DFT results

With PBE, we obtain for Na4MgAu (I422) (-1.5% biaxial strain in the (110) plane) an electronic density of states near the Fermi level (within about 0.2 eV) of 0.390 states/eV per atom, a ΔE vs. the undeformed cell of 1.692 meV per atom and a direction-averaged in-plane stress σip (positive for tension) of -0.687 GPa.
Calculations on cubic AlInO3 (Pm-3m) (at p = 6 GPa) with PBE+D3(BJ) yield an electronic density of states near the Fermi level (within about 0.2 eV) of 0.227 states/eV per atom.
As measured, unstrained Fe (Im-3m) has an ordered moment of 2.2 μB (for Fe, neutron scattering). With LDA, we obtain for Fe (Im-3m) (-0.8% biaxial strain in the (001) plane) an electronic density of states near the Fermi level (within about 0.2 eV) of 1.038 states/eV per atom, an average band velocity magnitude at EF of 4.204 10⁵ m/s, a spin polarisation near the Fermi level of 30.13 %, a largest atomic spin magnetic moment of 1.935 μB, a ΔE vs. the undeformed cell of 1.453 meV per atom and a direction-averaged in-plane stress σip (positive for tension) of -2.640 GPa.
Calculations on trigonal V2SSe3 (P3m1) with PBE yield an electronic density of states near the Fermi level (within about 0.2 eV) of 0.340 states/eV per atom, a spin polarisation near the Fermi level of -30.24 % and a largest atomic spin magnetic moment of 1.196 μB.